HSE run on TlLa11Nb4O28 (No. 6) finished: V/N = 15.0 A^3/atom
r²SCAN run on Ca8Al3 (No. 12) finished: V/N = 32.1 A^3/atom
revTPSS run on ScAu2Al (No. 225) finished: V/N = 17.3 A^3/atom
r2SCAN+rVV10 run on ZnGa2GeAs4 (P-42c) finished: V/N = 22.4 A^3/atom
LDA run on Ir2TaAl (No. 139) finished: V/N = 14.5 A^3/atom
r²SCAN run on LiZn6Mo16TcO56 (No. 1) finished: V/N = 17.4 A^3/atom
r2SCAN+D4 run on TiSiTe (P4/ncc) finished: V/N = 21.5 A^3/atom
r2SCAN+rVV10 run on AcTe3 (P21/m) finished: V/N = 38.8 A^3/atom
r2SCAN+U run on gallium ferrite (No. 12) finished: V/N = 10.9 A^3/atom
r²SCAN run on Nb12Al5SiC6 (No. 189) finished: V/N = 14.4 A^3/atom
r²SCAN run on TiCo6Al (No. 225) finished: V/N = 11.5 A^3/atom
r2SCAN+rVV10 run on Cs2Mg25H52 (P1) finished: V/N = 11.3 A^3/atom
r²SCAN run on CoRuOsAu2Al4 (No. 63) finished: V/N = 13.9 A^3/atom
r²SCAN run on AgSe (Cmcm) finished: V/N = 25.0 A^3/atom
r2SCAN+rVV10 run on TaSiAs (No. 129) finished: V/N = 16.0 A^3/atom [experiment: volume 16.03 Å³/atom (diffraction)]
r²SCAN run on Mg6GeO8 (No. 225) finished: V/N = 9.8 A^3/atom
r²SCAN run on inverse Heusler Mn2CoSi finished: V/N = 11.2 A^3/atom
r2SCAN+rVV10 run on CdSc2S4 (No. 227) finished: V/N = 22.1 A^3/atom
r²SCAN run on Ca3LaH9 (No. 8) finished: V/N = 12.8 A^3/atom
r²SCAN run on Tl2Si4O9 (No. 176) finished: V/N = 12.5 A^3/atom
r²SCAN run on K11Zr26N39 (No. 2) finished: V/N = 14.7 A^3/atom
r2SCAN+U run on Tl2Cr3O12 (No. 15) finished: V/N = 12.5 A^3/atom [experiment: Tl2Cr3O12 (Pbcn): volume 14.35 Å³/atom (293 K, diffraction)]
r2SCAN+rVV10 run on La9C48O8 (No. 164) finished: V/N = 12.1 A^3/atom
r²SCAN run on Ca3MgSnTe5 (No. 160) finished: V/N = 31.3 A^3/atom